{"compound": "IrPdSi2", "space_group": "No. 11", "method": "HSE06", "remark": "doubtful: it includes the strain energy of another functional's geometry", "formation energy [eV per atom]": -0.80}
{"compound": "FePt4Pd4", "space_group": "I4/mmm", "method": "SevenNet-0 (machine-learned potential)", "elastic constant C44 [GPa]": 71.16, "Poisson's ratio (Hill average)": 0.377, "longitudinal speed of sound in a polycrystal [km/s]": 3.831, "transverse speed of sound in a polycrystal [km/s]": 1.702, "elastic Debye temperature [K]": 231.1}
{"compound": "Pd8ZnIn2", "system": "film, in (110) orientation,, thickness: approx. 12 Å, indexing: ordered cell, substitution: Hg for outermost In", "method": "r2SCAN", "work function [eV]": 4.59}
{"compound": "Ca2Zn3Ga4Sn", "space_group": "No. 115", "system": "neutral carbon at an interstitial site (C_i), calculated in a cell of 30 atoms", "method": "PBEsol", "density of states within about 0.4 eV of the Fermi level [states/eV per atom]": 0.290}
{"compound": "TaW4MoN6", "space_group": "No. 156", "system": "neutral tungsten vacancy defect (VW) (site 1 of 4), calculated in a cell of 48 atoms", "method": "r2SCAN+SOC", "density of states within about 0.4 eV of the Fermi level [states/eV per atom]": 0.534}
{"compound": "alpha-GeTe", "space_group": "No. 160", "system": "substitutional indium on the germanium site (InGe), 1 of 27 replaced", "experiment": "undoped GeTe (distorted rock salt, R3m): band gap = 0.6 eV", "method": "r2SCAN", "calculated widest gap near the Fermi level [eV]": 0.295, "calculated gap between filled and empty levels [eV]": 0.000}
{"compound": "SiSbSe3", "system": "atomically thin sheet", "method": "HSE06", "electron affinity [eV]": 4.09}
{"compound": "PuRh3", "space_group": "No. 221", "system": "neutral plutonium vacancy defect (VPu), calculated in a cell of 32 atoms", "method": "LDA", "density of states within about 0.4 eV of the Fermi level [states/eV per atom]": 2.000, "spin polarisation near the Fermi level [%]": 58.70, "net spin moment of the cell [μB]": 21.54, "largest spin moment on one atom [μB]": 3.781}
{"compound": "Pd4Te", "space_group": "Fdd2", "system": "(010) surface, 9.9 Å film", "method": "vdW-DF-cx", "calculated band gap [eV]": 0.00}
{"compound": "Ge5S2Se2Te", "space_group": "No. 160", "method": "r2SCAN+SOC", "remark": "doubtful: the gap is so narrow that the bands may be inverted", "hole mass (harmonic mean over directions) [m_e]": 0.312}
{"compound": "rhombohedral Bi", "space_group": "No. 166", "system": "potassium substitutional (KBi), 1 of 32 replaced", "method": "HISS", "density of states within about 0.4 eV of the Fermi level [states/eV per atom]": 0.244}
{"compound": "ordered Ta0.75Nb0.25B", "space_group": "No. 221", "method": "r2SCAN", "density of states within about 0.4 eV of the Fermi level [states/eV per atom]": 0.193, "energy of mixing from TaB and NbB in the Fm-3m structure [meV/atom]": -0.579}
{"compound": "Ba2WO5", "space_group": "No. 62", "system": "substitutional molybdenum on the tungsten site (MoW), 1 of 4 replaced", "experiment": "undoped Ba2WO5 (Pnma): band gap = 3.9 eV (powder, UV-vis diffuse reflectance)", "method": "TM", "calculated widest gap near the Fermi level [eV]": 2.478, "calculated gap between filled and empty levels [eV]": 2.478}
{"compound": "PuRu2Si2", "space_group": "No. 139", "system": "substitutional indium on the silicon site (InSi), 1 of 10 replaced", "method": "PBEsol", "substitution energy [eV]": 2.62}
{"compound": "Ti5Mo5Ge3Si3", "space_group": "No. 8", "system": "neutral silicon vacancy defect (VSi) (next to 1 Ge, 5 Mo and 3 Ti), 32 atoms per supercell, pure elements as reference", "method": "LDA", "remark": "doubtful: it includes the strain energy of another functional's geometry", "formation energy [eV]": 3.06}
{"compound": "In5AlP6", "space_group": "No. 25", "system": "substitutional germanium on the indium site (GeIn) (site 2 of 3), 1 of 10 replaced", "method": "PBEsol", "remark": "doubtful", "substitution energy [eV]": 1.04}